With DFT-PBE, we obtain for Ca4PNbS8 (C2/m) a bulk modulus of 54 GPa.
Calculations on BaGa₂ZrO₆ (P4/mmm) with PET-OMat-S (machine-learned potential) yield a bulk modulus of 165 GPa.
Calculations on bcc V with DFT-PBEsol yield a bulk modulus of 198 GPa. Measurements on it find a bulk modulus of 163 GPa (polycrystal, ultrasonic pulse-echo).
With DFT (LDA), we obtain for PbSi₂S (Cm) a bulk modulus of 23 GPa.
With PET-OMat-S+D3(BJ) (machine-learned potential), we obtain for InSb (F-43m) (fixed GaSb cell) a bulk modulus of 104 GPa. In experiments on unstrained InSb (zincblende, F-43m), the bulk modulus is 47.4 GPa.
Calculations on IrSTe (Cm) with PET-OMat-S (machine-learned potential) yield a bulk modulus of 94 GPa.
Calculations on GaS (R-3m) with PBE+D3(BJ) yield a bulk modulus of 34 GPa. Experimentally, GaS (P63/mmc) has a bulk modulus of 37 GPa.
Calculations on Li₇Ag₂N₃ (R-3m) with MACE-MPA-0+D3(BJ) (machine-learned potential) yield a bulk modulus of 71 GPa.